Simulation summary

NbW2Mo2C5 (P3m1), Ti substituting for W (site 2 of 2), 1 in 8 by PBEsol -> electronic density of states near the Fermi level (within about 0.4 eV) 0.383 states/eV per atom
lonsdaleite (carbon) (P63/mmc), (10-10) face, H-terminated 6.5 Å slab by PBE+D3(BJ) -> electron affinity χ 0.94 eV
AlB2-type chromium diboride, (11-20) face, 5.9 Å thick film by LDA -> electronic density of states near the Fermi level (within about 0.2 eV) 0.424 states/eV per atom, spin polarization near the Fermi level -6.81 %, largest single-site spin moment (m_max) 0.700 Bohr magnetons
trigonal Ta3Nb2VC3 (P3m1), Sc(Nb) (site 1 of 2), site fraction 1/8 by PBEsol -> lattice constant a 3.074 Å, lattice parameter c 14.59 Å, mean dopant-site bond length (CN = 3) 2.242 Å, change in average atomic volume 0.392 %
rhombohedral zirconium chloronitride (ZrNCl) (R-3m), sheet, 2L by r2SCAN -> average electron effective mass 0.54 m_0
TiReS4, sheet, -0.75% in-plane biaxial strain by PBEsol -> electronic density of states near the Fermi level (within about 0.4 eV) 0.325 states/eV per atom
monoclinic Pd2GeSi (P21/m), (0 1 0) face, 3.5 Å thick film by r2SCAN (remark: doubtful) -> electronic density of states near the Fermi level (within about 0.2 eV) 0.441 states/eV per atom
trigonal SnGe7 (P3m1), V(Ge) (q = 0) (site 4 of 7), 32-atom host supercell, Sn-rich regime by r2SCAN -> energy of formation 2.48 eV
rock-salt NaF (Fm-3m) by PBE -> average volume per atom 12.9 Å³/atom; vs measured: volume = 12.44 Å³/atom (303 K, diffraction)
monoclinic Sn2Si3C2Ge3 (Cm) by r2SCAN -> electronic density of states near the Fermi level (within about 0.2 eV) 0.087 states/eV per atom
L12 AlFe3, (1 1 1) face, 4.2 Å thick film by PBE -> total magnetic moment per atom 1.78 Bohr magnetons per atom
cubic Nb3WC4 (Pm-3m), W(Nb) (q = 0), 32-atom simulation cell by LDA -> electronic density of states near the Fermi level (within about 0.4 eV) 0.409 states/eV per atom
monoclinic GeSiN2O (P21), (1 0 0) face, 19.2 Å thick film by r2SCAN+rVV10 -> computed energy band gap 3.58 eV
orthorhombic VCrAs2 (Pmc21), P(As) (next to 2 As, 2 Cr and 4 V), 6.25% P doping by r2SCAN -> electronic density of states near the Fermi level (within about 0.4 eV) 0.739 states/eV per atom
orthorhombic platinum monosilicide by PBEsol -> formation energy per atom -0.74 eV atom⁻¹; vs measured: formation enthalpy = -120 kJ/mol, or -0.62 eV/atom (298.15 K)
trigonal MgHg2STe2 (P3m1), (11-20) face, 8.9 Å thick film by PBEsol+D3(BJ) -> IP 5.43 eV
orthorhombic FeCoPt (Imm2) by MACE-MPA-0 (machine-learned potential) -> average volume per atom 13.2 Å³/atom
orthorhombic TiNiGe2 (Pmn21), (1 0 0) face, 7.7 Å thick film by r2SCAN -> electronic density of states near the Fermi level (within about 0.2 eV) 0.588 states/eV per atom
ZrTiSnSe6, I substituting for Se (next to 2 Sn and 1 Ti) in a sheet, 8.33% I by PBEsol (remark: doubtful) -> electron work function 5.41 eV
WS2, sheet by PBE -> electron affinity χ 3.91 eV
MnP-type zirconium monotelluride, (0 1 0) face, 3.7 Å thick film by PET-OMat-S (machine-learned potential) -> γ_surf 0.67 J/m2
monoclinic HfW2Ti5C8 (C2/m), V(W) (q = 0), 32-atom simulation cell by r2SCAN -> average outward breathing displacement of the defect's nearest neighbours 0.045 Å, largest displacement magnitude among host-lattice atoms 0.076 Å
CdI2-type magnesium dibromide (P-3m1), sheet, 4L by HSE06 -> electron affinity χ 2.36 eV
monoclinic YSc2InN4 (C2/m), (0 1 0) face, 6.6 Å thick film by PBEsol -> γ_surf 2.17 J/m2